## hexagonal GaTe (P6_3/mmc), +5.4% shear strain between [11-20] and [1-100]
HSE06+D3(BJ) results
calculated smallest direct gap: 1.453 eV
energy relative to the unstrained cell: 8.627 meV/atom
shear stress: 1.818 GPa
experiment: GaTe (P63/mmc): smallest direct gap 1.45 eV (film, optical transmission)

## NbIr3 (Pm-3m), +1% uniaxial strain along [110]
r2SCAN meta-GGA results
volume: 15 Å³/atom
experiment: unstrained NbIr3 (Pm-3m): volume 14.72 Å³/atom (diffraction)

## AlGa3Te6 (P1)
TPSSh results
remark: doubtful: it includes the strain energy of another functional's geometry
energy of mixing from Al2Te3 and Ga2Te3 in the Imm2 structure: 0.343 meV/atom

## SrAgIn2Sn (I4mm)
DFT-LDA results
energy of formation: -0.4 eV/atom

## ZrV3In2C2 (P3m1)
DFT (PBEsol) results
bulk modulus: 147 GPa

## Mg3Cd2Se5 (I-4m2)
PET-MAD-S 1.6 (machine-learned potential) results
volume: 27 Å³/atom

## InAl4Sb5 (Imm2)
HSE06 hybrid DFT results
remark: doubtful: it includes the strain energy of another functional's geometry
energy of formation: -0.3 eV/atom

## Zn4SeTe3 (P3m1)
revTPSS results
hole mass (harmonic mean over directions): 0.246 m_e

## Ba2SrSeO6 (Fm-3m)
DFT-LDA results
calculated band gap: 2.9 eV

## Cs2CaICl3 (Immm)
DFT-LDA results
mean electron mass: 0.41 m_e

## BaRhIrAl2 (I-4m2)
SG4 results
energy of formation: -0.5 eV/atom

## SrCoO2 (P3_121)
HSE06 hybrid DFT results
largest spin moment on one atom: 2.549 μB

## LuCoSi (P4/nmm)
WC results
calculated band gap: 0.0 eV

## Al2AsSb (I-42d)
r2SCAN meta-GGA results
lowest optical phonon at the zone centre (negative if imaginary): 84.52 cm⁻¹
mean lattice thermal conductivity at 300 K: 42.43 W/(m K)
lattice thermal conductivity across the c axis at 300 K: 43.02 W/(m K)
lattice thermal conductivity along the c axis at 300 K: 41.25 W/(m K)
mean lattice thermal conductivity at 300 K with a single isotope of each element: 43.45 W/(m K)

## CdBe7S5Se3 (P3m1)
DFT (PBEsol) results
volume: 16 Å³/atom

## GaAl2N3 (Immm), -2.4% uniaxial strain along [010], other dimensions held
HSE06 hybrid DFT results
calculated band gap: 4.4 eV
experiment: GaAl2N3 (alloy, P63mc): band gap 4.87 eV (film, optical transmittance and reflectance)

## AgCoPd2As2 (P-4m2)
PBEsol+DMFT results
calculated band gap: 0.0 eV

## YbCo2 (Fd-3m)
HSE06 hybrid DFT results
density of states within about 0.2 eV of the Fermi level: 0.619 states/eV per atom
spin polarisation near the Fermi level: -66.85 %
largest spin moment on one atom: 1.953 μB

## Ta2Nb7 (C2/m), +1% biaxial strain in the (100) plane
vdW-DF3-opt2 results
calculated band gap: 0.0 eV

## Cd6HfO8 (Fm-3m)
AM05 results
energy of formation: -1.5 eV/atom

## MgLaPd2Ge (I-4m2)
HSE06 hybrid DFT results
energy of formation: -0.8 eV/atom

## ScHBrI (P63mc)
r2SCAN+D3(BJ) results
lowest optical phonon at the zone centre (negative if imaginary): 17.12 cm⁻¹

## NaNbTe2 (P-6m2)
r2SCAN meta-GGA results
mean electron mass: 0.52 m_e

## CaPtFeSi2 (I-4m2)
r2SCAN meta-GGA results
remark: without LO-TO splitting
top optical phonon: 411 cm-1

## Mn2Co3Al (Cmmm), +2.25% biaxial strain in the (100) plane
r2SCAN+rVV10 results
volume: 12 Å³/atom

## ZnAc2O4 (I4/mmm)
HSE06 hybrid DFT results
lowest optical phonon at the zone centre (negative if imaginary): 49.97 cm⁻¹

## SiGeO4 (P1), at 4 GPa
rigid-ion Morse (force field) results
volume: 12 Å³/atom

## Zr4Mo4Al3Ga (Amm2), +2.4% biaxial strain in the (001) plane
r2SCAN meta-GGA results
longest distance from Ga to its first shell of neighbours: 2.864 Å
strain normal to the (001) plane: -1.289 %

## chalcopyrite ZnGeP2 (I-42d), +1% biaxial strain in the (110) plane
SevenNet-0 (machine-learned potential) results
energy relative to the unstrained cell: 1.337 meV/atom
mean in-plane stress, positive in tension: 1.036 GPa

## Sr2AuP (Fm-3m)
DFT (PBEsol) results
remark: doubtful
static permittivity: 42

## BaZrN2 (I-42d)
DFT (PBEsol) results
elastic Debye temperature: 279.6 K

## K2AlH5 (P4/mmm)
HSE06 hybrid DFT results
volume: 16 Å³/atom